Simulation summary

- GaCs<sub>2</sub>TeI<sub>3</sub> (Amm2): r²SCAN+rVV10 volume per atom 43.5 Å3/atom
- Nowotny–Juza MgLiAs: r²SCAN theoretical density 3.01 g/cc, cohesive energy (E<sub>coh</sub>) 2.95 eV per atom
- V<sub>5</sub>Li<sub>2</sub>F<sub>12</sub> (R-3): GGA-PBE theoretical density 3.64 g/cc, cohesive energy (E<sub>coh</sub>) 4.86 eV per atom
- Fe<sub>4</sub>Cs<sub>4</sub>O<sub>7</sub>Cl<sub>2</sub> (P-3): GGA-PBE maximum on-site magnetic moment 3.14 Bohr magnetons, saturation magnetization 0.00 T, energy advantage of parallel spin alignment over the best alternative arrangement -669 meV per magnetic atom
- SnBiSrI<sub>4</sub> (R-3m): r²SCAN+rVV10 formation enthalpy -1.03 eV per atom
- h-BN-type MgO: r²SCAN+rVV10 volume per atom 10.9 Å3/atom; vs experimental value: MgO (Fm-3m): volume = 9.35 Å³/atom (300 K, diffraction)
- PbRe2O6 (P4/mmm): r²SCAN magnetic moment per atom 0.00 μB/atom
- double perovskite ReYBa<sub>2</sub>O<sub>6</sub>: r²SCAN (remark: the magnetic order is undecided) maximum on-site magnetic moment 0.86 Bohr magnetons, saturation magnetization 0.00 T, spin polarization ratio at the Fermi energy (absolute value) 0.0 %, energy advantage of parallel spin alignment over the best alternative arrangement -4 meV per magnetic atom; vs experimental value: ordered moment = 0.47 μB (powder, for Re, 6 K, elastic neutron scattering)
- OsHg (P4/mmm): r²SCAN theoretical density 18.68 g/cc, energy above the lowest-energy combination of other phases 1148 meV per atom, cohesive energy (E<sub>coh</sub>) 3.14 eV per atom, total DOS at the Fermi energy 0.54 per eV per atom
- Rb3Mo7S14Cl3 (P1): r²SCAN+rVV10 theoretical density 4.15 g/cc, energy above the lowest-energy combination of other phases 43 meV per atom, cohesive energy (E<sub>coh</sub>) 4.62 eV per atom
- AuAgF<sub>5</sub> (P-1): r²SCAN formation enthalpy -1.26 eV per atom
- AsF<sub>5</sub> (P6<sub>3</sub>/mmc): r²SCAN+rVV10 magnetic moment per atom 0.00 μB/atom
- Fe<sub>3</sub>CoO<sub>6</sub> (R3): r²SCAN+rVV10 maximum on-site magnetic moment 3.72 Bohr magnetons, saturation magnetization 0.61 T, energy advantage of parallel spin alignment over the best alternative arrangement -261 meV per magnetic atom
- PdSi<sub>2</sub>Se<sub>5</sub> (Cm): r²SCAN+rVV10 formation enthalpy -0.46 eV per atom
- SiC (P4<sub>2</sub>/mnm): GGA-PBE theoretical density 3.04 g/cc, energy above the lowest-energy combination of other phases 80 meV per atom, cohesive energy (E<sub>coh</sub>) 6.33 eV per atom; vs experimental value: SiC (zinc blende, F-43m): cohesive energy = 1185 kJ/mol, or 6.141 eV per atom; SiC (α (hexagonal), P63mc): density = 3.211 g/cm³
- CsCaFeTe3 (Cmcm): r²SCAN formation enthalpy -1.05 eV per atom
- Zn<sub>2</sub>Co<sub>3</sub>Y (P6/mmm): GGA-PBE formation enthalpy -0.16 eV per atom
- TiRh (P4/mmm): GGA-PBE formation enthalpy -0.74 eV per atom; vs experimental value: TiRh (phase not stated): formation enthalpy = -143 kJ/mol (calorimetry at 1400 K, high-temperature mixing calorimetry)
- Ti<sub>4</sub>GeC<sub>3</sub> MAX phase: r²SCAN theoretical density 5.30 g/cc, energy above the lowest-energy combination of other phases -3 meV per atom, cohesive energy (E<sub>coh</sub>) 6.64 eV per atom, total DOS at the Fermi energy 0.30 per eV per atom
- KNaC2 (P63/mmc): r²SCAN magnetic moment per atom 0.00 μB/atom
- LuCoNi2B2 (P6/mmm): r²SCAN computed band-gap energy 0.00 eV
- Al<sub>3</sub>Ag<sub>2</sub>PdLu<sub>3</sub> (P-62m): r²SCAN formation enthalpy -0.58 eV per atom
- TiThPO (P4/nmm): r²SCAN+rVV10 volume per atom 17.0 Å3/atom
- cubic CsPbF3 (Pm-3m): r²SCAN computed E<sub>g</sub>^dir 3.19 eV
- SrK<sub>2</sub>I<sub>4</sub> (I-42d): r²SCAN+rVV10 theoretical density 4.07 g/cc, energy above the lowest-energy combination of other phases 15 meV per atom, cohesive energy (E<sub>coh</sub>) 3.17 eV per atom
- PdSeS (Pc): vdW-DF3-opt2 magnetic moment per atom 0.00 μB/atom
- rocksalt CsH (Fm-3m): r²SCAN volume per atom 32.5 Å3/atom; vs experimental value: volume = 32.40 Å³/atom (diffraction)
- V<sub>4</sub>ScN<sub>5</sub> (R-3m): r²SCAN magnetic moment per atom 0.00 μB/atom
- CoBeO<sub>2</sub> (P4<sub>1</sub>2<sub>1</sub>2): r²SCAN+U maximum on-site magnetic moment 2.47 Bohr magnetons, saturation magnetization 0.00 T, energy advantage of parallel spin alignment over the best alternative arrangement -20 meV per magnetic atom
- Bi5Re2O12 (C2/m): GGA-PBEsol theoretical density 9.79 g/cc, total DOS at the Fermi energy 0.22 per eV per atom
- CsCr2F6 (C2/m): r²SCAN+U theoretical density 4.02 g/cc, energy above the lowest-energy combination of other phases -2 meV per atom
- PdMgLa<sub>2</sub>O<sub>6</sub> (P2<sub>1</sub>/c): GGA-PBE magnetic moment per atom 0.00 μB/atom